Calculated properties

Q: What does DFT (PBE) give for BaPbZr2O6 [P4/mmm]?
A: The mass density is 6.922 g cm⁻³, the avg. NN distance r_NN is 2.275 Å, the lattice parameter a is 4.213 Å, the lattice parameter c is 8.420 Å and the mean bond length between the Zr site and its 6 nearest neighbours is 2.106 Å.

Q: What does DFT (PBE) give for tantalum vanadium oxide (TaVO₄) [Cmmm]?
A: The mass density is 7.256 g cm⁻³, the avg. NN distance r_NN is 2.003 Å, the lattice parameter a is 6.617 Å, the unit-cell edge length b is 6.742 Å, the lattice parameter c is 3.035 Å and the mean bond length between the V site and its 6 nearest neighbours is 2.022 Å.

Task: estimate the DFT (PBE) result for BeHgZn2S4 [P3m1].
Answer: mass density 4.813 g cm⁻³, avg. NN distance r_NN 2.290 Å, lattice parameter a 3.819 Å, lattice parameter c 12.80 Å and mean bond length between the Be site and its 4 nearest neighbours 2.237 Å

Q: What does DFT (PBE) give for Ti2S2Te [I41md]?
A: The mass density is 4.181 g cm⁻³, the avg. NN distance r_NN is 2.413 Å, the lattice parameter a is 6.496 Å, the lattice parameter c is 10.82 Å and the mean bond length between the Ti site and its 4 nearest neighbours is 2.439 Å.

Task: estimate the DFT (PBE) result for lithium silver fluoride (Li₄AgF₅) [R-3m].
Answer: mass density 3.991 g cm⁻³, avg. NN distance r_NN 2.087 Å, lattice parameter a 2.928 Å, lattice parameter c 38.77 Å and mean bond length between the F site and its 6 nearest neighbours 2.138 Å

Q: What does DFT (PBE) give for Li3Co2SbO6 [C2/m]?
A: The mass density is 5.038 g cm⁻³, the avg. NN distance r_NN is 2.063 Å, the lattice parameter a is 5.364 Å, the unit-cell edge length b is 8.900 Å, the lattice parameter c is 5.273 Å and the conventional unit cell angle β is 111.0 deg.
As measured, it has a = 5.272, b = 9.087 Å (298 K, powder diffraction, on the paper's own axes).

Task: estimate the DFT (PBEsol) result for the La-Ga compound LaGa₂ [P6/mmm].
Answer: mass density 6.683 g cm⁻³, avg. NN distance r_NN 2.743 Å, lattice parameter a 4.270 Å, lattice parameter c 4.380 Å and mean bond length between the La site and its 12 nearest neighbours 3.298 Å
Experimentally, LaGa2 (P6/mmm) has a = 4.32, c = 4.427 Å (C32).

Task: estimate the DFT (PBEsol) result for nickel phosphide (Ni₂P) [P-62m].
Answer: mass density 7.623 g cm⁻³, avg. NN distance r_NN 2.236 Å, lattice parameter a 5.803 Å, lattice parameter c 3.325 Å and avg. 1NN shell distance (Ni site) 2.467 Å
In experiments on Ni2P (P-62m), the density is 7.33 g/cm³ (hexagonal) and a = 5.85, c = 3.37 Å (Fe2P type).

Task: estimate the DFT (PBEsol) result for B2 AlPd [Pm-3m] (-0.8% uniaxial strain along [110]).
Answer: mass density 7.878 g cm⁻³, avg. NN distance r_NN 2.628 Å, shortest Pd–neighbor distance in the first coordination shell 2.628 Å, distance from Pd to its farthest first-shell neighbor 2.639 Å and mean transverse strain ε_trans 0.317 %
As measured, unstrained AlPd (cubic, Pm-3m) has a density of 7.812 g/cm³ (phase stable above 1128 K, X-ray).

Q: What does DFT (PBEsol) give for the Au-Ag-Sn compound Au₂AgSn [P-6m2]?
A: The mass density is 12.15 g cm⁻³, the lattice parameter a is 4.200 Å and the mean bond length between the Ag site and its 6 nearest neighbours is 2.785 Å.

Q: What does DFT (PBEsol) give for lead antimonide (Pb₃Sb) [Pmmm]?
A: The mass density is 10.51 g cm⁻³, the avg. NN distance r_NN is 3.441 Å, the lattice parameter a is 4.837 Å, the unit-cell edge length b is 4.896 Å, the lattice parameter c is 4.959 Å and the mean bond length between the Pb site and its 6 nearest neighbours is 3.449 Å.

Task: estimate the DFT (PBEsol) result for ZrSiO₄ [Cmc2₁].
Answer: mass density 2.167 g cm⁻³, avg. NN distance r_NN 1.682 Å, lattice parameter a 5.840 Å, unit-cell edge length b 10.12 Å, lattice parameter c 9.511 Å and mean bond length between the Zr site and its 4 nearest neighbours 1.944 Å
As measured, ZrSiO4 (zircon, I41/amd) has a density of 4.7 g/cm³ (mineral).

Task: estimate the DFT (PBEsol) result for yttrium aluminum oxide (YAlO₃) [I4/mcm].
Answer: mass density 5.449 g cm⁻³, avg. NN distance r_NN 1.961 Å, lattice parameter a 5.188 Å, lattice parameter c 7.421 Å and d_min(Al–any atom) 1.855 Å
When YAlO3 (orthorhombic, Pnma) is measured, the density is 5.35 g/cm³ (single crystal, undoped).

Q: What does DFT (PBE) give for V₃O₂F₄ [Pmn2₁]?
A: The mass density is 4.137 g cm⁻³, the avg. NN distance r_NN is 1.974 Å, the lattice parameter a is 9.479 Å, the unit-cell edge length b is 4.689 Å, the lattice parameter c is 4.711 Å and the mean bond length between the V site and its 6 nearest neighbours is 2.045 Å.

Q: What does DFT (PBEsol) give for the Ru-Co-Ni compound Ru₂CoNi [P-6m2]?
A: The mass density is 11.12 g cm⁻³, the avg. NN distance r_NN is 2.511 Å, the lattice parameter a is 2.611 Å and the mean bond length between the Ru site and its 12 nearest neighbours is 2.567 Å.

Task: estimate the DFT (PBE) result for indium gallium antimonide (In₂GaSb₃) [P3m1].
Answer: mass density 5.353 g cm⁻³, avg. NN distance r_NN 2.782 Å, lattice parameter a 4.596 Å, lattice parameter c 11.27 Å and mean bond length between the Sb site and its 4 nearest neighbours 2.817 Å

Task: estimate the DFT (PBEsol) result for barium strontium titanium oxide (BaSrTi₂O₆) [P4/mmm] (33% unlike-species pairs, P4/mmm ordering) (remark: doubtful: the cells may differ in a second way, such as a distortion that only some of them made, so their differences needn't come from the stated change).
Answer: mass density 5.673 g cm⁻³ and avg. NN distance r_NN 2.119 Å

Task: estimate the DFT (PBEsol) result for thallium indium iodide (Tl₂InI₃) [Cmmm].
Answer: mass density 7.163 g cm⁻³, avg. NN distance r_NN 3.562 Å, lattice parameter a 5.824 Å, unit-cell edge length b 17.48 Å, lattice parameter c 4.118 Å and mean bond length between the I site and its 8 nearest neighbours 3.567 Å

Task: estimate the DFT (PBE) result for potassium beryllium phosphide (K₄BeP₂) [R-3m].
Answer: mass density 1.648 g cm⁻³, avg. NN distance r_NN 2.750 Å, lattice parameter a 5.603 Å, lattice parameter c 25.28 Å and mean bond length between the Be site and its 2 nearest neighbours 1.996 Å
Experimentally, it has a = 5.588, c = 25.132 Å (structure determination).

Q: What does DFT (PBEsol) give for gallium scandium oxide (GaScO₃) [R3m]?
A: The mass density is 4.670 g cm⁻³, the avg. NN distance r_NN is 2.025 Å, the lattice parameter a is 3.300 Å, the lattice parameter c is 18.40 Å and the mean bond length between the Sc site and its 5 nearest neighbours is 2.000 Å.

Q: What does DFT (PBE) give for Cu3Au-type Ni₃Pt?
A: The mass density is 12.61 g cm⁻³, the avg. NN distance r_NN is 2.585 Å, the lattice parameter a is 3.656 Å and the mean bond length between the Pt site and its 12 nearest neighbours is 2.585 Å.
Measurements on Ni3Pt (Pm-3m) find a = 3.646 Å (295 K).

Task: estimate the DFT (PBE) result for PdPt2Ni9 [Cmmm].
Answer: mass density 11.65 g cm⁻³, avg. NN distance r_NN 2.576 Å, lattice parameter a 5.161 Å, unit-cell edge length b 15.49 Å, lattice parameter c 3.655 Å and mean bond length between the Pd site and its 12 nearest neighbours 2.584 Å

Task: estimate the DFT (PBEsol) result for rocksalt TiN [Fm-3m] (under uniaxial strain of +1.5% in the [001] direction).
Answer: mass density 5.470 g cm⁻³, avg. NN distance r_NN 2.098 Å, shortest Ti–neighbor distance in the first coordination shell 2.098 Å, distance from Ti to its farthest first-shell neighbor 2.135 Å and mean transverse strain ε_trans -0.267 %
In experiments on unstrained TiN (Fm-3m), the density is 5.43 g/cm³ (theoretical density).

Q: What does DFT (PBE) give for gold aluminum chromium sulfide (AuAlCr₄S₈) [F-43m]?
A: The mass density is 4.453 g cm⁻³, the avg. NN distance r_NN is 2.347 Å, the lattice parameter a is 10.09 Å and the mean bond length between the Au site and its 4 nearest neighbours is 2.430 Å.